Computed values

BaVF6 [R-3m] by r2SCAN -> largest local magnetic moment (spin contribution) 0.840 μ_B
Mg2Cu3Zn [P63/mmc], neutral Zn-on-Mg antisite, 36-atom cell by r2SCAN+D4 -> electronic DOS in a window of about ±0.4 eV centered on the Fermi energy 0.328 states/eV per atom
orthorhombic Zr3WN6 [Cmc21] by r2SCAN -> formation energy -1.46 eV/atom
CuAl7 [P4/mmm], neutral Cu-on-Al antisite (site 3 of 4), 32-atom cell, Al-rich by HSE06 (remark: doubtful: it includes the strain energy of another functional's geometry) -> formation energy 0.13 eV
tetragonal Pd4Zn2SnGe [P4/mmm], Li substitutional on Zn (8-fold site), 1 in every 8 substituted by HSE06 -> ΔE_sub -0.77 eV
trigonal Sr2PtSn6(0001) surface [P-3m1], 12.0 Å thick film by HSE06 -> calculated energy band gap 0.00 eV
monoclinic Mg2Zn4S5Te [Cm] by PBEsol -> average electron effective mass 0.18 mₑ
tetragonal In9GaSn2 [P4/mmm] by r2SCAN -> electronic DOS in a window of about ±0.4 eV centered on the Fermi energy 0.471 states/eV per atom
rhombohedral FrNbF6(11-20) surface [R-3], 4.1 Å thick film by PBEsol -> EA 3.58 eV
hexagonal ScCu3Ga2 [P63/mmc], Ti substitutional on Sc, 1 in every 6 substituted by PBEsol -> electronic DOS in a window of about ±0.4 eV centered on the Fermi energy 0.391 states/eV per atom
HfNi2Si2 [I4/mmm], Cu substituting for Si, 1 in 10 by r2SCAN -> ΔE_sub 1.85 eV
orthorhombic BiInSe3(010) surface [Pnma], 6.1 Å thick film by HSE06 -> calculated energy band gap 2.24 eV [expt.: BiInSe3 (alloy, R-3m): band gap 0.85 eV (film, optical)]
trigonal HgAsP [P3m1], Pb substitutional on P, 1 in every 9 substituted by r2SCAN+D3(BJ) -> lattice parameter along the a axis 3.489 Å, c 7.044 Å, mean dopant–neighbour distance over the 3 closest atoms 2.832 Å, relative variation of the volume per atom -0.928 %
Sr4Mg3Ag, (110)-oriented film, thickness ≈ 11 Å, indices referred to the ordered cell, Eu substituted for the outermost Sr by HSE06 -> calculated energy band gap 0.00 eV
Ta2W2S7Te [P3m1], neutral S vacancy (site 5 of 7), 36-atom cell by optB88-vdW -> electronic DOS in a window of about ±0.4 eV centered on the Fermi energy 0.325 states/eV per atom
trigonal InGaTe2 [P3m1], ultrathin sheet, number of layers: 2 by HSE06+D3 -> nearest-neighbor distance averaged over all atoms 2.688 Å, vertical height h between the lowest and highest atoms 14.15 Å, mean interlayer spacing ⟨d⟩ 8.885 Å
monoclinic BaTiO3 [P21/m] by HISS -> calculated lowest direct bandgap 6.134 eV [expt.: BaTiO3 (P4mm): smallest direct gap 3.05 eV (298 K, optical absorption)]
rhombohedral Sc4PdZnAl2 [R-3m] by r2SCAN+D3(BJ) -> electronic DOS in a window of about ±0.4 eV centered on the Fermi energy 0.584 states/eV per atom
Sr2B2S5 [P1], neutral S interstitial, 36-atom cell, from the pure elements by r2SCAN -> formation energy 0.12 eV
tetragonal HfMoSi4 [P4/mmm], neutral Mo vacancy, 24 atoms per supercell by rev-vdW-DF2 -> electronic DOS in a window of about ±0.4 eV centered on the Fermi energy 0.395 states/eV per atom
monoclinic UB2O6 [C2] by r2SCAN+D3(BJ) -> lattice parameter along the a axis 10.30 Å, lattice parameter b 4.180 Å, c 5.595 Å, density ρ 5.177 g/cm³, nearest-neighbor distance averaged over all atoms 1.486 Å, conventional unit cell angle β 108.8 degrees [expt.: a = 10.461, b = 4.186, c = 5.625 Å (296 K, X-ray diffraction, on the paper's own axes); UB2O6 (C2/c): density 5.1 g/cm³ (calculated from X-ray cell, X-ray diffraction)]
WTi2VC4 [R3m], (11-20) surface, 4.5 Å film by HSE06 -> calculated energy band gap 0.00 eV
tetragonal Zn3Al [P4/mmm] by HSE06 -> electronic DOS in a window of about ±0.4 eV centered on the Fermi energy 0.282 states/eV per atom
hexagonal Ti2Si(10-10) surface [P-62m], 11.8 Å thick film by r2SCAN -> E_vac − E_F 3.96 eV